SrPd3Ge in Imma, #74 by DFT-PBEsol (remark: without LO-TO splitting) => highest-frequency Γ mode without LO–TO splitting 296 cm^-1
Mn3Zn11 in Immm, #71, -2% biaxial strain in the (001) plane by DFT-PBEsol => density of states within about 0.4 eV of the Fermi energy 0.506 states/eV per atom, spin polarization P close to the Fermi level -26.30 %, maximum site-projected spin moment 3.190 μ_B, strain energy per atom 7.124 meV atom⁻¹, average in-plane stress (tensile positive) -4.345 GPa
LaMn2Ge2N in Cmmm, #65 by DFT-PBEsol => a 5.652 Å, b lattice parameter 5.658 Å, c lattice constant 5.515 Å, D_calc 7.683 g/cc, average nearest-neighbour interatomic distance 2.294 Å
CoPtNi2Si4 in Pmm2, #25 by DFT-r2SCAN (remark: doubtful: it includes the strain energy of another functional's geometry) => E_f -0.42 eV per atom
C18H16N2O4 in P-1, #2, -3% biaxial strain in the (100) plane, other dimensions held by HSE06+D3 => computed energy gap 3.47 eV
Sb3Ga3N5As in P3m1, at 1 GPa by SCAN+rVV10 => computed energy gap 0.00 eV
InB3N2Sb2 in Pmm2, #25, on the lattice of InB3N2As2 by LAK => computed lowest direct band-gap energy E_dir 0.394 eV
Hf2Mn2N in Cmmm, #65 by DFT-r2SCAN => magnetic moment 1.06 μB per atom
C2H6Cl5TaTe in Cmc2_1, #36, at 2 GPa by HSE06+D3(BJ) => computed energy gap 2.58 eV
C6H8O5 in P2/c, #13, at 4 GPa by HSE06+D3 => maximum first-shell C–neighbour separation r_max 1.386 Å, change in cell volume -12.90 %
NiCu6 in C2/m, #12, -0.75% uniaxial strain along [010] by DFT-PBEsol => V/N 11.1 Å³/atom
PrSCl in P4/nmm, #129, +1.2% shear strain between [110] and [001] by MACE-MPA-0+D3(BJ) (machine-learned potential) => strain energy per atom 0.336 meV atom⁻¹, tangential stress 0.402 GPa
spinel nickel germanate, +1.5% uniaxial strain along [110] by DFT-r2SCAN => magnetic moment 0.57 μB per atom
ordered WMo2Al0.5Ga0.5 in P1, #1 by SevenNet-0 (machine-learned potential) => V/N 15.5 Å³/atom
ScVTa2O8 in P2, #3 by LAK => computed energy gap 0.93 eV
Cd2HgC3N6 in C2/m, #12 by DD-r2SCANH => computed energy gap 2.96 eV
In3Ga3AsN5 in Pm, #6 by r2SCAN+D3(BJ) => CBM effective mass 0.08 m₀
VCu7Ge2 in I4/mmm, #139 by MACE-MPA-0 (machine-learned potential) => lowest zone-center optical phonon frequency (negative if imaginary) 70.84 cm^-1
Cu2HgTiS4 in I-42m, #121, +1.5% uniaxial strain along [100] by DFT-HSE06 => c lattice constant 10.67 Å, D_calc 5.114 g/cc, average nearest-neighbour interatomic distance 2.324 Å, shortest Hg–neighbor distance in the first coordination shell 2.557 Å, maximum first-shell Hg–neighbour separation r_max 2.557 Å, mean ε_trans -0.633 %
MnTiF6 (manganese hexafluorotitanate) in P-1, #2, -3% biaxial strain in the (010) plane, other dimensions held by DFT-r2SCAN => maximum site-projected spin moment 4.359 μ_B, strain energy per atom 6.249 meV atom⁻¹, average in-plane stress (tensile positive) -2.659 GPa
TaW2Co in Fm-3m, #225 by DFT (LDA) (remark: not the ground state) => magnetic moment 0.31 μB per atom
SrIn2CdCl6 in R3, on the lattice of CaIn2CdCl6 by DFT-PBEsol => compression modulus 28 GPa
Ca3V2O8 (calcium orthovanadate) in C2/m, #12, -2.25% uniaxial strain along [010] by DFT-HSE06 => computed energy gap 5.02 eV; vs experiment: unstrained Ca3V2O8 (R3c): optical gap = 3.55 eV (powder, UV-vis diffuse reflectance onset)
AgIn2AsSe2 in I-4m2 by PET-OMat-S (machine-learned potential) => V/N 29.2 Å³/atom